Simulation summary

tetragonal diplatinum silicide / PET-OMAD-S (machine-learned potential) (remark: doubtful) / V/N: 15 Å^3/atom [measured: volume 15.49 Å³/atom (diffraction)]
ZnPTe₃ in C2/m, #12, two-dimensional (2D) nanosheet, 1L / DFT-HSE06 / electron affinity: 4.1 eV
Pb₂TeS(112̄0) slab in R3̄m, #166, t_film = 6.5 Å / DFT-HSE06 / electron affinity: 4.4 eV
3R-LaCuO₂(112̄0) slab, t_film = 3.8 Å / DFT-PBE (remark: doubtful: it includes the strain energy of another functional's geometry) / specific surface energy: 0.6 J m-2
bcc vanadium(110) slab, t_film = 10.5 Å / DFT-r2SCAN / specific surface energy: 2.6 J m-2 [measured: V (bcc, Im-3m): mean surface energy 2.5 J/m²]
MgCdS₂ in R3m, #160, As atom occupying a S lattice site (next to 1 Cd and 3 Mg), 1 of 14 replaced / PET-OMat-S (machine-learned potential) / ΔE_sub: 2.8 eV
LiYGa4 in P-6m2, neutral Li vacancy, 36-atom cell / DFT-PBE / electronic density of states near the Fermi level (within about 0.4 eV): 0.119 states/eV per atom
ScInGaN₃(100) slab in P2₁/m, #11, t_film = 11.1 Å / DFT-PBE / work function Φ: 5.0 eV
GeSiO₄(010) slab in P2₁2₁2, #18, t_film = 4.7 Å / DFT-PBE / computed band gap: 3.7 eV
MgZnO2 in R3m, (11-20) surface, 9.8 Å film / HSE06@PBE / electron affinity: 3.5 eV
CoCdAs in P4/nmm, #129, neutral As self-interstitial, 24-atom simulation cell / DFT-PBEsol / maximum atomic displacement in the host lattice: 1.164 Å
Pt₄Se₅Te₃ in P3m1, #156, neutral antisite Pt on the Te sublattice (site 2 of 3), 36-atom simulation cell / PBE+D3(BJ) / average outward displacement of the defect's nearest neighbors: -0.100 Å / maximum atomic displacement in the host lattice: 0.247 Å
MnS in R-3m, neutral N interstitial, 28-atom cell / DFT-PBEsol / maximum atomic displacement in the host lattice: 0.768 Å
WMo₃N₄ in P3m1, #156 / DFT-PBEsol / electronic density of states near the Fermi level (within about 0.4 eV): 0.384 states/eV per atom
zinc-blende aluminum phosphide in F4̄3m, #216 / GW (G0W0@PBE) / computed band gap: 2.3 eV [measured: band gap 2.49 eV (300 K, indirect)]
InGaBi₂ in P3m1, #156 / DFT-PBEsol / enthalpy of formation: 0.1 eV atom⁻¹